Calculated properties

Measurements on Pd3Mn (I4/mmm) find a volume of 14.83 Å³/atom (diffraction). DFT (PBE) gives L12 Pd3Mn (space group Pm-3m) a volume of 15.1 Å³ per atom.

PET-OMat-S+D3(BJ) (machine-learned potential) predicts that SnBi$_2$Sb$_2$Te$_7$ (space group P-3m1, no. 164) (at p = 0.5 GPa) has a volume of 32.0 Å³ per atom.

PBE+D3(BJ) gives Mn$_2$Sb$_2$Te$_5$ (space group P-3m1, no. 164) (+0.75% axial strain in the [11-20] direction) a volume of 27.6 Å³ per atom.

DFT (PBEsol) gives ZrSnS$_4$ (space group P-4m2, no. 115) (at p = 4 GPa) a volume of 20.1 Å³ per atom.